Formula & Symmetry & System & Theory & Remark & Result & measured \\
\hline
Li$_{2}$SiS$_{3}$ & Imm2 & - & DFT-LDA & - & theoretical band gap 1.43 eV & - \\
Pt$_{7}$Mg & Fm$\bar{3}$m & - & DFT (PBEsol) & without LO-TO splitting & highest optical phonon frequency at Γ 282 1/cm & - \\
BaAs$_{2}$ & C2/c & - & DFT (PBEsol) & - & mean atomic volume 27.5 Å3/atom & BaAs2 (Pc): volume 28.99 Å³/atom (diffraction) \\
Cd2Pb2P3Sb & C2 & - & PET-OMat-S (machine-learned potential) & - & bulk modulus K 42 GPa & - \\
MnGaGe & P4/nmm & - & LDA+SOC & - & magnetic moment 0.68 μB/atom & saturation moment per atom 0.553 μB (Cu2Sb type) \\
Sc$_{2}$GeS$_{4}$ & C2/m & - & DFT (PBEsol) & - & E$_{form}$ -1.45 eV/atom & - \\
ordered Sr$_{0.8}$Ca$_{0.2}$Te & I4/mmm & - & DFT (PBEsol) & doubtful & average electron effective mass 0.33 m₀ & - \\
NaSe & P-1 & - & r2SCAN meta-GGA & - & a-axis length 4.797 angstrom; unit-cell edge length b 5.060 angstrom; c 5.684 angstrom; density 3.040 g/cm^3; avg. NN distance r$_{NN}$ 2.675 angstrom & NaSe (Li2O2 type, P63/mmc): density 3.35 g/cm³ \\
TiPd2 & I4/mmm & +3% uniaxial strain along [100], other dimensions held & EAM (force field) & without LO-TO splitting & highest optical phonon frequency at Γ 218 1/cm & - \\
Ba$_{3}$Sr$_{3}$S$_{2}$Se$_{4}$ & C2 & - & r2SCAN meta-GGA & - & lowest Γ-point phonon frequency excluding acoustic modes (imaginary reported as negative) 74.23 1/cm; average electronic part of the relative permittivity 4.621; long-wavelength index of refraction (isotropic average) 2.150 & - \\
La$_{4}$SnP & P4/mmm & - & PET-MAD-S 1.6 (machine-learned potential) & - & modulus of rigidity (Hill average) 9.13 GPa; Young's modulus (Voigt–Reuss–Hill average) 25.90 GPa; C11 69.50 GPa; C12 52.42 GPa; C13 39.67 GPa; C33 76.66 GPa & - \\
Gd$_{2}$In$_{2}$Se$_{5}$S & Cm & - & rVV10 & - & E$_{form}$ -1.17 eV/atom & - \\